LaTaO4 (space group I41/a); GGA-PBE; cell volume per atom 14.4 Å3/atom [experiment: LaTaO4 (Cmc21): volume = 13.61 Å³/atom (diffraction)]